Calculated properties

| Formula | Space group | Case | Theory | Remark | Result | observed |
|---|---|---|---|---|---|---|
| Al3IrZr3 | Cmcm | 193Ir Mössbauer spectrum | r²SCAN | - | Ir Mössbauer ΔEQ 3.62 mm/s; electric field gradient Vzz at Ir 20.9 ×10²¹ V/m²; quadrupole asymmetry parameter for iridium 0.87 | - |
| Be5Te3Se2 | I-4m2 | electrons | r2SCAN + spin-orbit coupling | - | largest ratio of power factor to scattering time at 900 K with a thermopower of at least 100 μV/K in magnitude 38 ×10¹⁰ W/(m K² s) | - |
| BiDy2Na3Te6 | C2/m | - | HSE | 4f levels left out | calculated E_gap with SO coupling 1.82 eV; calculated minimum vertical band gap in the presence of SOC 1.83 eV | - |
| CeP | Cmmm | - | r²SCAN | - | largest sphere-integrated spin magnetisation 0.97 Bohr magnetons | CeP (Fm-3m): ordered moment 0.8 μB (for Ce, at a low temperature) |
| VSnSe2 | P-6m2 | - | r2SCAN + spin-orbit coupling | - | m_orb(V) for M ∥ [120] -0.001 Bohr magnetons | - |
| X2-Y2SiO5 | C2/c | As on Si's site, in the growth that favours it most | r2SCAN with HSE06 band edges | - | defect formation energy with EF halfway between the VBM and CBM 0.51 eV | - |
| Bi2AuSe2 | P21/m | - | r2SCAN+rVV10 | - | electric field gradient Vzz at Au 13.8 ×10²¹ V/m²; quadrupole asymmetry parameter for gold 0.26; magnitude of the Au quadrupole coupling constant 183 MHz; highest Au NQR frequency 92.3 MHz | - |
| BaMo2O16P4 | P21/c | at a temperature of 300 K | r2SCAN+U | - | median mean free path of heat carriers 3.9 nm; median phonon scattering time for heat-carrying modes 2.2 ps | - |
| GaIrV | Cmcm | - | r²SCAN | - | magnitude of the Ir quadrupole coupling constant 99.9 MHz; highest Ir NQR frequency 51.9 MHz | - |
| AlAs0.6875Sb0.3125/AlP0.5Sb0.5 on AlAs0.6875Sb0.3125(001) | - | - | HSE06 + spin-orbit coupling | the electron barrier from the first layer into the second and hole barrier from the first layer into the second missed their lab checks | ΔEc (AlP0.5Sb0.5 relative to AlAs0.6875Sb0.3125) -0.094 eV | - |
| triclinic Mo2Ag2O7 | - | - | r²SCAN | - | polaron effective mass mp* (holes) 10 m_0 | - |
| Os2EuP2 | I4/mmm | - | r²SCAN | - | electric field gradient Vzz at Os 19.3 ×10²¹ V/m²; quadrupole asymmetry parameter for osmium 0.00 | - |
| Mn3ScGe2 | P63/mmc | - | r2SCAN + spin-orbit coupling | - | orbital moment of Sc for c-axis magnetisation -0.006 Bohr magnetons | - |
| titanite-type CaGe2O5 | C2/c | manganese dopant on a germanium site (MnGe), at (0, 0.69, 0.25), Wyckoff 4e, for the growth condition that minimizes the defect's E_f | r2SCAN with HSE06 band edges | - | defect formation energy at the valence band maximum (q = +1) -0.78 eV; defect formation energy at the valence band maximum (q = 0) 1.55 eV; defect formation energy at the valence band maximum (q = -1) 4.48 eV; defect formation energy at the valence band maximum (q = -2) 8.44 eV | - |
| AlSnSe | R-3m | - | r2SCAN + spin-orbit coupling | The undoped crystal's own electrons and holes change the coefficient by 10 μV/K or more up to 10²⁰ per cm³ at 300 K, up to 10²⁰ at 600 K and up to 10²¹ at 900 K, and the second set's often at heavier doping and lower temperature too. Those values, of which some even have their sign reversed, hang on the overlap, and on giving electrons and holes the same relaxation time. r2SCAN can close a real gap. HSE06 gives these bands no gap | Seebeck coefficient along a at zero doping and T = 300 K 5 μV/K | - |
| PdHg2Rb2Br4Cl4 | C2/m | - | r2SCAN+rVV10 | - | electric field gradient Vzz at Hg -47.9 ×10²¹ V/m²; quadrupole asymmetry parameter for mercury 0.26 | - |
| Ni15Co | P4/mmm | - | r2SCAN + spin-orbit coupling | - | MCA constant -0.026 MJ/m³; MAE -0.0017 meV per magnetic atom | - |
| SnHg2F8 | C2/m | - | r²SCAN | - | electric field gradient Vzz at Hg -15.6 ×10²¹ V/m²; quadrupole asymmetry parameter for mercury 0.94; magnitude of the Hg quadrupole coupling constant 146 MHz; highest Hg NQR frequency 83.2 MHz | - |
| Au2Sc3 | P4/mbm | 197Au Mössbauer spectrum | r²SCAN | - | Au Mössbauer ΔEQ 3.26 mm/s; electric field gradient Vzz at Au 30.7 ×10²¹ V/m²; quadrupole asymmetry parameter for gold 0.06 | - |
| Sn2Nb5Ta | P-4m2 | - | r²SCAN | - | lowest plasmon energy 18.90 eV; energy width ΔE of the hyperbolic window 0.00 eV | - |
| PtRh8Cr2 | C2/m | - | r²SCAN | - | electric field gradient Vzz at Pt -1.51 ×10²¹ V/m²; quadrupole asymmetry parameter for platinum 0.70 | - |
| a-Se0.59Te0.27As0.14 | - | - | r²SCAN | - | static dielectric constant ε0 15.497 | - |
| calcite-type InBO3 | R-3c | boron interstitial (B_i) | r2SCAN with HSE06 band edges | further charges may be stable | free-to-bound emission linewidth at room temperature (hole capture in charge state +1) 0.86 eV | - |
| GeSb2Te4(0001) (R-3m)/HfSe2(0001) (P-3m1) | - | - | r2SCAN+rVV10 with HSE06 band edges | this method missed its lab check | ΔEc (GeSb2Te4 relative to HfSe2) 0.12 eV | - |
| In6TeO12 | R-3 | gadolinium dopant on an indium site (GdIn), growth conditions most conducive to defect formation | r2SCAN with HSE06 band edges | - | defect formation energy with EF halfway between the VBM and CBM 0.54 eV | - |
| Ca5SbP2 | I4/mcm | - | r2SCAN+rVV10 | - | splitting between the top valence band and the next same-spin band 0.06 eV | - |
| Sn2IrNi | P-3m1 | - | r²SCAN | - | magnitude of the Ir quadrupole coupling constant 565 MHz; highest Ir NQR frequency 282 MHz | - |
| TiHf2S6 | C2/m | hydrogen interstitial (H_i) | DD-RSH-CAM | further charges may be stable | charge-state transition level (+/0) referenced to the VBM 1.16 eV; charge-state transition level (+/0) under the CBM 0.35 eV | - |
| Co3Y2P4 | P-4m2 | - | r2SCAN + spin-orbit coupling | - | MCA constant 0.023 MJ/m³; MAE 0.0064 meV per magnetic atom | - |
| monolayer Bi2Te2S stacked on monolayer Cu2WS4 | - | - | r2SCAN+rVV10 with HSE06 band edges | this method failed a lab check: barrier for holes | ΔEv (Cu2WS4 relative to Bi2Te2S) -0.732 eV | - |
| BiYO3 | Pnma | antisite bismuth on the yttrium sublattice (BiY), growth conditions most conducive to defect formation | r2SCAN with HSE06 band edges | further charges may be stable | defect formation energy at the valence band maximum (q = +1) -0.14 eV | - |
| Al3IrNi2Zr3 | P-62m | - | r²SCAN | - | electric field gradient Vzz at Ir 15.2 ×10²¹ V/m²; quadrupole asymmetry parameter for iridium 0.00; magnitude of the Ir quadrupole coupling constant 300 MHz; highest Ir NQR frequency 150 MHz | - |